Simulation summary

PBEsol gives WMoGe2Si2 [Cm, No. 8] ((010) biaxial strain, ε∥ = +2.4%, ε⊥ = 0) a D(E) averaged from about 0.2 eV below to about 0.2 eV above EF of 0.202 states/eV per atom, a strain energy Es of 24.05 meV/atom and an average in-plane stress (tensile positive) of 10.68 GPa.

PBE gives rhombohedral ScF3 [R-3c, No. 167] (keeping the InF3 lattice) a total (electronic + ionic) dielectric constant of 8.6.

PET-MAD-S 1.6 (machine-learned potential) predicts that a sheet of PtS2 has an in-plane ⟨Y2D⟩ of 72.03 N/m.

MACE-MPA-0 (machine-learned potential) gives Co3Al [Pmmn, No. 59] a volume per atom of 11.5 Å³/atom.

LDA gives WCrO4 [Immm, No. 71] (strained +3% in shear between [001] and [010]) a D(E) averaged from about 0.4 eV below to about 0.4 eV above EF of 0.216 states/eV per atom and a highest spin moment of any atom of 2.505 μ_B.

PBE gives MgZnSe2 [P3m1] (+2.25% uniaxial strain along [11-20]) an a of 4.141 Å, a unit cell dimension c of 6.754 Å, a density ρ of 4.037 g/cm^3, an average distance from each atom to its closest neighbor of 2.513 Å, a minimum first-shell coordination distance d_min of Zn of 2.487 Å and a longest Zn–neighbour distance in the first coordination sphere of 2.543 Å.

PBE predicts that TiO2 (anatase) has a theoretical bandgap energy of 2.10 eV. Experiment gives it a band gap of 3.18 eV (anatase).

r2SCAN+rVV10 predicts that WMo3Se2Te6 [Cm, No. 8] has a theoretical bandgap energy of 0.78 eV.

SevenNet-0 (machine-learned potential) predicts that CoNi3Si8 [Cmmm, No. 65] has a formation energy from the elements of -0.41 eV/atom.

PBE+D3(BJ) gives zincblende ZnS a volume per atom of 19.4 Å³/atom. When ZnS (F-43m) is measured, the volume is 19.09 Å³/atom (diffraction).

MACE-MPA-0 (machine-learned potential) gives Pb2BiAsO6 [P4/mmm, No. 123] (remark: without LO-TO splitting) a highest-frequency Γ mode without LO–TO splitting of 560 1/cm.

PBEsol gives GdGa [Cmcm] a D(E) averaged from about 0.2 eV below to about 0.2 eV above EF of 0.837 states/eV per atom, a Fermi-surface average of vF of 2.895 10⁵ m/s, a spin polarisation of the electronic states near the Fermi level of -3.11 % and a highest spin moment of any atom of 6.924 μ_B. As measured, it has an ordered moment of 6.7 μB (for Gd, 3.6 K, neutron powder diffraction).

LDA gives Zr2MnCoSe2 [R3m, No. 160] ((0001) biaxial strain, ε∥ = -3%, ε⊥ = 0) a D(E) averaged from about 0.2 eV below to about 0.2 eV above EF of 0.026 states/eV per atom.

PBEsol predicts that LiMgSb [P4/nmm, No. 129] has a lowest zone-center optical phonon frequency (negative if imaginary) of 69.70 1/cm.

PBEsol predicts that CoPdZnIn [F-43m, No. 216] (under an applied pressure of 4 GPa) (remark: doubtful) has a DOS at EF of 0.888 states/eV per atom.

PBE gives CdZnO2 [Cm] (+1.5% biaxial strain in the (001) plane) a longest O–neighbour distance in the first coordination sphere of 2.268 Å and a relative change in the (001) interplanar spacing of -1.779 %.

PBE predicts that AgPdSn [I4/mmm, No. 139] (keeping the AgAuSn lattice) has a D(E) averaged from about 0.2 eV below to about 0.2 eV above EF of 0.430 states/eV per atom.

PBEsol predicts that MgZn3O4 [P3m1] (-0.5% biaxial strain in the (10-10) plane) has a harmonic average of the effective mass of holes over crystal directions of 0.685 m0, a strain energy Es of 0.399 meV/atom and an average in-plane stress (tensile positive) of -0.902 GPa.

mBJ gives SnGe2SeTe2 [Imm2] a theoretical bandgap energy of 0.23 eV.

PW91 gives zincblende AlN ((111)-plane biaxial strain: +2%) a volume per atom of 11.0 Å³/atom. As measured, unstrained AlN (P63mc) has a volume of 10.43 Å³/atom (diffraction).

PBEsol gives CsLiTa2O6 [Fm-3m, No. 225] a theoretical min. direct gap of 2.041 eV.

LDA predicts that GeSi2N4 [P2_1/m, No. 11] ((001)-plane biaxial strain: +2%) has a theoretical bandgap energy of 3.53 eV.

PBE predicts that InGaAlN3 [Cm, No. 8] has a volume per atom of 12.7 Å³/atom.

WC predicts that ZnTaN2 [P-6m2, No. 187] has a volume per atom of 10.5 Å³/atom.

BLYP gives Zr3Sn3N8 [R3, No. 146] a me* of 0.30 m0.

PBEsol gives LiLa4AuO8 [Cmmm, No. 65] (+3% uniaxial deformation along [001]) a theoretical bandgap energy of 1.73 eV.

PET-MAD-S 1.6+D3(BJ) (machine-learned potential) gives Be2GaN2Cl [P-6m2, No. 187] a formation energy from the elements of -0.66 eV/atom.

r2SCAN predicts that PbVCrO4 [Pnma, No. 62] has a total magnetic moment per atom of 0.71 Bohr magnetons per atom.

PW91 gives VMoN2 [P-6m2] a D(E) averaged from about 0.2 eV below to about 0.2 eV above EF of 0.479 states/eV per atom and a Fermi-surface average of vF of 4.198 10⁵ m/s.

PBE+D3(BJ) gives 3R-MoS2 [R3m] (-0.5% biaxial strain in the (0001) plane) a lowest zone-center optical phonon frequency (negative if imaginary) of 287.5 1/cm, an average electronic part of the relative permittivity of 12.97 and a n∞ (orientational average) of 3.601. When unstrained MoS2 (2H, P63/mmc) is measured, the electronic permittivity is 6.25 (single crystal, along c, 298 K, infrared reflectance). When unstrained MoS2 (3-layer polytype, R3m) is measured, the refractive index is 4.6 (at 760 nm, in the basal plane, s-SNOM imaging of waveguide modes).

r2SCAN gives AlBN2 [R3m, No. 160] ((0001)-plane biaxial strain: +1%) a volume per atom of 8.3 Å³/atom.

PBE gives HgS [P3221] (remark: without LO-TO splitting) a highest-frequency Γ mode without LO–TO splitting of 340 1/cm. Experiment gives HgS (P3221) a highest zone-centre phonon of 342 cm⁻¹ (Raman and infrared spectroscopy).